beta-boron oxide by HISS → calculated band gap 11.8 eV; vs measured: B2O3 (α, hexagonal, P3121): band gap = 9.0 eV
β-magnesium molybdate, Bi-for-Mo substitution (Bi(Mo)) (site 1 of 2), on 1 of 4 sublattice sites by PBEsol → calculated widest gap near the Fermi level 1.821 eV, calculated gap between filled and empty levels 0.139 eV; vs measured: MgMoO4 (C2/m): optical gap = 4.97 eV (the energy at which the edge's Urbach tails converge, from 100 to 500 K, by optical absorption, on a single crystal)